formula, symmetry, case, method, remark, result, experimental value
V2Ga, I4/mmm, -, DFT (PBEsol), -, DOS near E_F (about ±0.2 eV) 0.904 states/eV per atom; average electron speed at the Fermi level 2.679 10⁵ m/s; polycrystalline shear modulus in the Voigt-Reuss-Hill approximation 92.34 GPa; Hill-averaged Young's modulus 235.1 GPa; elastic constant C11 255.9 GPa; elastic constant C12 161.0 GPa, -
InGa3AlAs5, R3m, -, DFT (r2SCAN), -, frequency of the lowest Γ-point optical mode (negative values denote imaginary frequencies) 40.63 cm⁻¹; mean κ_lat (T = 300 K) 20.86 W/(m K); lattice contribution to the thermal conductivity normal to the c axis at 300 K 24.80 W/(m K); lattice thermal conductivity κ_L along c at 300 K 13.00 W/(m K); isotropic average of the lattice thermal conductivity tensor at 300 K in the absence of isotopic disorder 21.13 W/(m K), -
In2Ga2AlAs4P, Cm, -, hybrid DFT (HSE06), doubtful: it includes the strain energy of another functional's geometry, enthalpy of mixing ΔH_mix from the Imm2 end members In2Ga2AlP5 and In2Ga2AlAs5 7.923 meV atom⁻¹, -
GaAl2NP2, P3m1, -, DFT (PBEsol), -, formation energy per atom -0.5 eV per atom, -
hexagonal copper nitride (Cu3N), "P6_322, #182", -, MACE-MPA-0 (machine-learned potential), -, mean atomic volume 11 Å³/atom, Cu3N (Pm-3m): volume 13.87 Å³/atom (diffraction)
tetragonal Cu2 Hf1 Sc1, "I4/mmm, #139", -, DFT (PBEsol), -, ν_H 0.352; longitudinal wave speed c_L in a polycrystal 4.410 km/s; polycrystalline shear wave velocity 2.109 km/s; Debye temperature from elastic constants 277.9 K, -
hexagonal B2 In1 Nb4 P1, "P-6m2, #187", -, r2SCAN+D3(BJ)+SOC, -, formation energy per atom -0.7 eV per atom, -
orthorhombic Ag1 Ba1 In1 Sn2, "Imm2, #44", -, LDA (VWN), -, calculated band gap 0.0 eV, -
monoclinic Ga1 Ge2 O7 Sc1, "C2, #5", -, SevenNet-l3i5 (machine-learned potential), -, frequency of the lowest Γ-point optical mode (negative values denote imaginary frequencies) 54.01 cm⁻¹, -
Rh5Pt, P4/mmm, -, DFT (r2SCAN), -, mean atomic volume 14 Å³/atom, -
monoclinic H2CdO2, -, "(001) biaxial strain, ε = +1%", DFT (r2SCAN), -, calculated minimum direct band gap 2.400 eV, -
hexagonal N2 Nb1 Y1, "P6_3/mmc, #194", "(0001) biaxial strain, ε = +4.5%", hybrid DFT (HSE06), -, mean atomic volume 13 Å³/atom, -